Calculated properties

orthorhombic potassium nickel arsenide (K₂NiAs₂) [Cmcm]; r²SCAN; formation energy from the elements -0.37 eV per atom
rhombohedral rubidium strontium telluride (Rb₂Sr₈Te₉) [R3̄m]; vdW-DF-cx; mean atomic volume 37.8 Å^3/atom
triclinic ZnCd₁₅Se₁₆S₁₆ [P1]; r²SCAN; net magnetization 0.00 μB/atom
monoclinic WMnYKO₆ [P2₁]; HSE06 (remark: the magnetic order is undecided); maximum on-site magnetic moment 4.06 Bohr magnetons; net magnetization 0.00 T
hexagonal niobium silicide (Nb₂Si) [P6₂22]; PBEsol; mean atomic volume 16.0 Å^3/atom
cubic lutetium tungsten carbide (LuWC₂) [Fd3̄m]; r²SCAN; incompressibility 257 GPa
Y2O2S [Immm]; r²SCAN; theoretical energy gap 3.52 eV [experimental value: Y2O2S (P-3m1): band gap 4.8 eV]
orthorhombic Al₂Ir₃Ru₂ZrHf₂LiSi [Imm2]; TASK; theoretical E_g,dir^TASK − E_g,fund^TASK 0.07 eV